Computed values

MnPdN₂ (No. 122)
functional: AM05
remark: doubtful: it includes the strain energy of another functional's geometry
formation energy per atom: -0.09 eV/atom

cubic BaNbO₃, +1% equibiaxial strain in (111)
functional: PET-MAD-S 1.6 (machine-learned potential)
volume per atom: 14.0 A^3/atom
experiment: unstrained BaNbO3 (Pm-3m): volume 13.18 Å³/atom (diffraction)

RbNiSe₂ (No. 15)
functional: GGA-PBEsol
ρ: 4.896 g/cm3
mean nearest-neighbor separation: 2.547 Å
cell parameter a: 7.001 Å
b-axis length: 11.15 Å
unit-cell parameter c: 5.735 Å
angle between the a and c axes of the conventional cell: 113.8 °

TiWCSi (No. 160)
functional: GGA-PBEsol
DOS within ~0.2 eV of EF: 0.747 states/eV per atom
mean Fermi speed: 3.918 10⁵ m/s

CrAu6In (P4/mmm), spins alternating (110) planes
functional: r2SCAN-L
magnetization M: 0.00 Bohr magnetons per atom

SnMgSeTe (No. 186)
functional: LDA
hole effective mass (harmonic mean over directions): 0.486 mₑ

NiPt₃S₄ (No. 69)
functional: HSE
remark: doubtful: it includes the strain energy of another functional's geometry
formation energy per atom: -0.63 eV/atom

ZrSn2S4Se2 (C2/m), +3% biaxial strain in the (001) plane, other dimensions held
functional: PET-MAD-S 1.6+D3(BJ) (machine-learned potential)
strain energy: 18.83 meV per atom
average in-plane stress (tensile positive): 3.976 GPa